DFT results

[DFT (PBE)] CuSe2 in Pa-3: average DOS within approximately ±0.4 eV of the Fermi level = 0.558 states/eV per atom
[DFT (PBE)] HfTeS₂ in P2₁/m, #11, V_Hf× defect, supercell of 32 atoms (remark: doubtful): average DOS within approximately ±0.4 eV of the Fermi level = 0.246 states/eV per atom
[r2SCAN meta-GGA] Mg3Zn5O8 in P3m1, neutral Mg vacancy (site 3 of 3), 48-atom cell, from the pure elements (remark: doubtful: it includes the strain energy of another functional's geometry): defect formation energy = 9.0 eV
[rev-vdW-DF2] TiPtSe₂Te₂ in Pm, #6, V_Se× defect (next to 1 Pt and 2 Ti), 24-atom cell, chemical potentials of the pure elements (remark: doubtful: it includes the strain energy of another functional's geometry): defect formation energy = 2.3 eV
[DFT (PBE)] Hf₂Ti₂CN(010) slab in Cmmm, #65, t_film = 3.8 Å: work function = 3.7 eV
[HSE06 hybrid DFT] ordered Ga₁.₅Al₀.₅O₃ in R3, #146: calculated VBM–CBM gap = 4.8 eV; vs measured: Ga1.5Al0.5O3 (alloy, monoclinic beta, C2/m): band gap = 5.15 eV (film, XPS energy loss onset)
[DFT (PBE)] TaNbCN(010) slab in Cm, #8, t_film = 6.0 Å: specific surface energy = 2.7 J/m2
[r2SCAN meta-GGA] monoclinic NaOH in P21/m: calculated maximum bandgap in the neighbourhood of the Fermi energy = 3.706 eV, calculated energy gap between occupied and unoccupied states = 3.706 eV
[r²SCAN+rVV10] Hf₂CSn MAX phase in P6₃/mmc, #194 (remark: doubtful): average DOS within approximately ±0.4 eV of the Fermi level = 0.337 states/eV per atom
[r²SCAN+D3(BJ)] Hf₂SnS₆ in C2/m, #12, 2D slab, thickness of 2 layers: cleavage energy = 0.3 J/m2
[r²SCAN+D3(BJ)] BiSbSeTe₂ in P2/m, #10, 2D slab, 1 layer thick: heat of formation = -0.2 eV per atom
[r2SCAN meta-GGA] SnO, V_O× defect in a sheet, O-rich environment, 36 atoms per supercell (remark: doubtful: it includes the strain energy of another functional's geometry): defect formation energy = 4.5 eV
[r2SCAN meta-GGA] β-Mn₂V₂O₇: V/N = 12 Å^3/atom; vs measured: volume = 12.85 Å³/atom (diffraction)
[DFT (PBEsol)] alpha-Ga₄GeO₈, Sn_Ga defect (6-fold site), sublattice concentration 1/8: substitution energy E_sub = 2.1 eV
[r²SCAN+rVV10] 3R-MoSSe in R3m, #160, 2D slab, 1 layer thick (remark: doubtful): ionisation energy = 6.2 eV
[revTPSS] delta-TiH2 in Fm-3m, Hf substituting for Ti, 1 in 16: average DOS within approximately ±0.4 eV of the Fermi level = 0.461 states/eV per atom
[DFT (PBEsol)] CsRbZrCl₆ in F4̄3m, #216, Liᵢ× defect, supercell of 36 atoms (remark: doubtful): cell spin magnetic moment = 0.000 Bohr magnetons, maximum site-projected spin moment = 0.000 Bohr magnetons
[r2SCAN meta-GGA] Ga₂NAs in Cm, #8, V_N× defect (site 1 of 4), supercell of 32 atoms: average displacement of first-nearest-neighbor atoms away from the defect site = 0.103 Å, max. displacement of host atoms = 0.786 Å
[HSE06@PBE] Sr₃ZrSn₂O₉ in Cmmm, #65: calculated VBM–CBM gap = 4.4 eV
[DFT-LDA] Ta4C3P in Pm-3m: heat of formation = -0.3 eV per atom
[r2SCAN meta-GGA] ordered PbSe₀.₅Te₀.₅ in P1, #1, V_Pb× defect (site 6 of 6), supercell of 24 atoms: average displacement of first-nearest-neighbor atoms away from the defect site = 0.037 Å, max. displacement of host atoms = 0.272 Å
[r²SCAN+D3(BJ)] MoTeSe in C2/m, #12, 2D slab, 1 layer thick: mean nearest-neighbour (NN) spacing = 2.591 Å, separation of the outermost nuclei along the surface normal = 3.748 Å, a-axis length = 3.416 Å, lattice constant b = 5.899 Å
[r2SCAN meta-GGA] ordered W₀.₅Mo₀.₅O₃ in Pm, #6, 2D slab, 1 layer thick (remark: doubtful): ionisation energy = 9.1 eV
[DFT (PBE)] YScGaAlN₄ in P2/m, #10: directionally averaged hole effective mass (harmonic mean) = 0.251 m0, G_VRH = 115.0 GPa, Hill-averaged Young's modulus = 279.0 GPa
[PW91] ordered Ge₀.₆₂₅Si₀.₃₇₅ in P1, #1, V_Ge× defect (site 4 of 5), Si-rich environment, 32 atoms per supercell (remark: doubtful: it includes the strain energy of another functional's geometry): defect formation energy = 2.7 eV
[DFT (PBEsol)] nickeline (NiAs) in P63/mmc, (11-20) surface, 3.6 Å film: average DOS within approximately ±0.4 eV of the Fermi level = 0.550 states/eV per atom
[DFT-LDA] Y₄SO₅ in P2₁2₁2, #18: conduction-band effective mass = 0.74 m0
[vdW-DF-cx] AlCl3 in C2/m, sheet, 2 layers: cleavage energy = 0.3 J/m2
[DFT (PBE)] Co in Fm3̄m, #225: a-axis length = 3.529 Å, density ρ = 8.905 g cm⁻³, mean nearest-neighbour (NN) spacing = 2.496 Å, shortest interatomic distance d_min = 2.496 Å; vs measured: a = 3.55 Å (fcc (β), 293 K), density = 8.8 g/cm³ (fcc, 298 K)
[DFT-LDA] LaSO(110) slab in Cmce, #64, t_film = 8.1 Å: ionisation energy = 3.7 eV
[DFT (PBEsol)] β-LiAl(110) slab, t_film = 9.0 Å: work function = 4.1 eV
[MACE-MPA-0 (machine-learned potential)] CoRuSi4 in Pmmn: V/N = 14 Å^3/atom